Computed values

compound, symmetry, system, functional, remark, result, expt.
trigonal Ti₂Pt₃S₅Se₅, No. 156, "neutral sulfur vacancy (site 3 of 5), supercell size: 45 atoms, reference: pure elements", rVV10, -, formation energy 1.85 eV, -
orthorhombic Ru₂Ni₃Al₅, No. 65, -, MACE-MPA-0 (machine-learned potential), -, formation energy -0.69 eV per atom, -
FePd3Au, C2/c, -, PBEsol+DMFT, -, largest lasting moment of a d shell in the paramagnet 2.969 μB; largest instantaneous moment of a d shell 3.066 μB, -
tetragonal ordered Ta₀.₇₅Nb₀.₂₅Ru, No. 123, -, MACE-MPA-0 (machine-learned potential), -, shear modulus (Hill average) 65.64 GPa; Young's modulus (Hill average) 178.2 GPa; elastic constant C11 336.1 GPa; elastic constant C12 140.1 GPa; elastic constant C13 141.4 GPa; elastic constant C33 352.3 GPa, -
monoclinic TiS₂I₂, No. 12, "nanosheet, layer count 3", HSE12s, -, ionization potential 6.41 eV, -
trigonal In₂Sn₇, No. 162, "(0001)-oriented surface, d_slab = 8.6 Å", GGA-PBEsol, -, surface energy 0.41 J/m², -
tetragonal Y₂CoNiB₂N₂, No. 115, "neutral cobalt self-interstitial, periodic cell with 32 atoms", r²SCAN, doubtful, density of states within about 0.4 eV of the Fermi level 0.308 states/eV per atom; spin polarisation near the Fermi level -0.20 %; net spin moment of the cell 2.506 μB; largest spin moment on one atom 1.298 μB, -
rhombohedral RuPt, No. 166, "(112̄0)-oriented surface, d_slab = 6.8 Å", MS-PBEl, -, work function 4.82 eV, -
trigonal ScTlGeCl₆, No. 149, "(112̄0)-oriented surface, d_slab = 10.0 Å", r²SCAN, -, computed band gap 3.36 eV, -
trigonal CdZn₂Se₂Te, No. 156, "(112̄0)-oriented surface, d_slab = 8.4 Å", r²SCAN, -, computed band gap 2.06 eV, -
Hf3Zr6N, Cmc21, "(110) surface, 8.3 Å film", r²SCAN+SOC, -, surface energy 1.87 J/m², -
bixbyite In₂O₃, No. 206, -, r²SCAN, -, lattice constant a 10.16 Å, a = 10.118 Å (bulk)
rhombohedral La₃SeO₃, No. 148, "nitrogen incorporated on the oxygen sublattice, 16.7% N doping", PBEsol0, -, computed gap between filled and empty levels 1.542 eV; net spin moment of the cell 1 μB; largest spin moment on one atom 0.021 μB, -
orthorhombic Ti₃Nb, No. 38, "(010)-oriented surface, d_slab = 4.7 Å", PBEsol+DMFT, -, computed band gap 0.00 eV, "bulk Ti3Nb (phase not stated): band gap 0 eV (a metal, no gap)"
Cs2KCuF6, Fm-3m, "S substituting for F, 1 in 24", GGA-PBEsol, -, net spin moment of the cell 8.989 μB; largest spin moment on one atom 1.114 μB, -
HgZn₂S₃, -, "thin (112̄0)-oriented layer, ~8 Å thick, indexed on the ordered crystal's axes, outermost S replaced by Se", HSEsol, -, ionization potential 6.45 eV, -
trigonal Mo₂C, No. 162, "(101̄0)-oriented surface, d_slab = 13.5 Å", r²SCAN, -, surface energy 3.15 J/m², -
orthorhombic MgCu₂SiS₂Se₂, No. 42, "antimony incorporated on the silicon sublattice, 1 of 4 replaced", r²SCAN+SOC, doubtful: it includes the strain energy of another functional's geometry, substitution energy 2.22 eV, -
Nb2Co12P7, P-6, "neutral P vacancy (next to 7 Co and 2 Nb), 42-atom cell", HSE, -, density of states within about 0.4 eV of the Fermi level 0.202 states/eV per atom; spin polarisation near the Fermi level 29.55 %; net spin moment of the cell 23.04 μB; largest spin moment on one atom 1.617 μB, -
La2Ni4GeP3, Cmm2, "Sb substituting for P (site 3 of 3), 1 in 9", r²SCAN, -, lattice constant a 5.765 Å; lattice constant b 5.788 Å; lattice constant c 9.787 Å; mean distance from the doped site to its 5 nearest neighbours 2.601 Å; change in volume per atom 2.556 %, -
AlAsO4, Cmmm, "(100) surface, 15.0 Å film", vdW-DF-cx, doubtful: it includes the strain energy of another functional's geometry, surface energy 2.41 J/m², -
triclinic SrInBF₆, No. 1, "nanosheet, 1L nanosheet", HSE, -, mean electron effective mass 0.64 electron masses, -
pyrite-type FeTe2, Pa-3, -, LDA, -, volume 19.2 Å³ per atom, FeTe2 (Pnnm): volume 21.44 Å³/atom (diffraction)
ordered ReO3-type FeZrF₆, -, "neutral zirconium vacancy, periodic cell with 32 atoms", r²SCAN, -, mean outward shift of the defect site's first shell of neighbours 0.275 Å; largest shift of a host atom 0.275 Å, -